DFT results

As measured, SnSe (Fm-3m) has a volume of 27.27 Å³/atom (diffraction). According to PET-OMAD-S (machine-learned potential), NaCl-type tin monoselenide has a volume of 26.3 A^3/atom. At the PBE level, Mg10GeBi in C2 (at 1.5 GPa) shows a volume of 22.1 A^3/atom. At the PBEsol level, Ruddlesden–Popper Li2La2Ti3O10 (biaxial ε∥ = -2%, (110) plane) shows a volume of 11.1 A^3/atom. According to MACE-MPA-0 (machine-learned potential), hexagonal Ga2AlN3 in P63mc, hexagonal (biaxial ε∥ = -2%, (10-10) plane) has a volume of 11.0 A^3/atom. According to SevenNet-l3i5 (machine-learned potential), BaCuTeF in P4/nmm has a volume of 23.5 A^3/atom. In experiments on unstrained Mn3IrN (Pm-3m), the volume is 11.98 Å³/atom (diffraction). At the SevenNet-0 (machine-learned potential) level, cubic Mn3IrN in Pm-3m, cubic (biaxial ε∥ = +1%, (001) plane) shows a volume of 12.0 A^3/atom. At the PBE+D3(BJ) level, tetragonal Cu2CdSiSe4 in I-4, tetragonal shows a volume of 22.5 A^3/atom. At the PBE+D3(BJ) level, monoclinic NbMo3Se8 in Pm, monoclinic shows a volume of 20.0 A^3/atom. According to PBE+rVV10L, Ca2TiRuO6 in I4/m has a volume of 11.5 A^3/atom. Experiment gives Nb3Ge (Pm-3n) a volume of 17.25 Å³/atom (diffraction). At the optB88-vdW level, A15 Nb3Ge in Pm-3n shows a volume of 17.3 A^3/atom. At the PET-OMat-S (machine-learned potential) level, HfZrO4 in P-4m2 (+1% biaxial strain in the (001) plane) shows a volume of 11.6 A^3/atom. According to PBEsol, Hf2ZrTiO8 in C2/m has a volume of 10.3 A^3/atom. At the SevenNet-l3i5 (machine-learned potential) level, trigonal Cu2AlGaO4 in P-3m1, trigonal (biaxial ε∥ = -2.4%, (10-10) plane) shows a volume of 10.5 A^3/atom. At the r2SCAN level, monoclinic Sn2CSi in P21/m, monoclinic shows a volume of 21.3 A^3/atom. According to PET-OMat-S (machine-learned potential), Sn3GeO8 in C2/m (-3% biaxial strain in the (001) plane) has a volume of 11.6 A^3/atom. At the MACE-MPA-0 (machine-learned potential) level, tetragonal Sr2ZrTiO6 in I4/m, tetragonal shows a volume of 13.3 A^3/atom. At the PBE level, monoclinic In2GaAl3As6 in Cm, monoclinic (biaxial ε∥ = +1%, (010) plane) shows a volume of 25.8 A^3/atom. At the PET-OMAD-S+D3(BJ) (machine-learned potential) level, Cs2NaLaCl6 in I4/mmm shows a volume of 31.3 A^3/atom. According to r2SCAN, beta-LiAl in Fd-3m has a volume of 16.0 A^3/atom. According to PBE+D3(BJ), orthorhombic W2TiMoSe8 in Pmm2, orthorhombic (at p = 1 GPa) has a volume of 19.7 A^3/atom. At the SevenNet-l3i5 (machine-learned potential) level, SnSiO4 in C2221 (+1.6% uniaxial strain along [100]) shows a volume of 17.7 A^3/atom. At the MACE-MPA-0 (machine-learned potential) level, hexagonal Lu2Sc2Si3 in P-6m2, hexagonal (at p = 2 GPa) shows a volume of 24.5 A^3/atom. According to LDA, trigonal Sc2GeSb2S7 in P-3m1, trigonal has a volume of 21.0 A^3/atom. According to r2SCAN, orthorhombic ordered Ta0.2Nb0.8N in Amm2, orthorhombic (biaxial ε∥ = +1.6%, (001) plane) has a volume of 11.1 A^3/atom. At the optB88-vdW level, tetragonal NbP (niobium phosphide) in I41md, tetragonal shows a volume of 16.3 A^3/atom. At the PET-OMat-S (machine-learned potential) level, rhombohedral TaSi4C5 in R3m, rhombohedral shows a volume of 11.2 A^3/atom. At the rev-vdW-DF2 level, PbGeSSe in Pm (-2.4% biaxial strain in the (001) plane) shows a volume of 24.2 A^3/atom. According to MACE-MPA-0 (machine-learned potential), tetragonal Ag7MnAs4 in P-42m, tetragonal (at p = 1 GPa) has a volume of 20.9 A^3/atom. According to SevenNet-0 (machine-learned potential), cubic TaGe in F-43m, cubic has a volume of 24.4 A^3/atom. According to PBEsol, CoNi7Ge4Si4 in Pm (+1% biaxial strain in the (010) plane) has a volume of 12.5 A^3/atom. In the lab, SiSe2 (Ibam) shows a volume of 28.25 Å³/atom (diffraction). According to PET-OMAD-S+D3(BJ) (machine-learned potential), hexagonal SiSe2 (silicon diselenide) in P6222, hexagonal has a volume of 30.1 A^3/atom. At the PET-OMat-S (machine-learned potential) level, tetragonal Sr2TiMnO6 in P4/mmm, tetragonal (remark: not the ground state) shows a volume of 12.0 A^3/atom.